TiHfN2 in C2, +2.4% biaxial strain in the (001) plane / DFT (PBEsol) / unit cell dimension a 5.485 angstrom / lattice parameter b 9.500 angstrom / unit-cell edge length c 5.277 angstrom / theoretical density 9.817 g cm⁻³ / average nearest-neighbor distance 2.169 angstrom / smallest first-neighbour distance of hafnium 2.191 angstrom
InOF in Fddd / DFT (PBE) / unit cell dimension a 7.141 angstrom / lattice parameter b 8.475 angstrom / unit-cell edge length c 10.32 angstrom / theoretical density 6.372 g cm⁻³ / average nearest-neighbor distance 2.162 angstrom / smallest first-neighbour distance of fluorine 2.155 angstrom [measured: a = 7.039, b = 8.356, c = 10.186 Å (diffraction, on the paper's own axes), density = 6.6 g/cm³]
Al2CoRu in P4/mmm, at 6 GPa / DFT (PBEsol) / unit cell dimension a 2.883 angstrom / unit-cell edge length c 5.751 angstrom / theoretical density 7.432 g cm⁻³ / average nearest-neighbor distance 2.480 angstrom / smallest first-neighbour distance of aluminum 2.464 angstrom / maximum distance from Al to its first-shell neighbors 2.983 angstrom
Bi2Ni6Sc3Sb3 in Pmmn / DFT (PBE) / unit cell dimension a 4.117 angstrom / lattice parameter b 12.38 angstrom / unit-cell edge length c 9.983 angstrom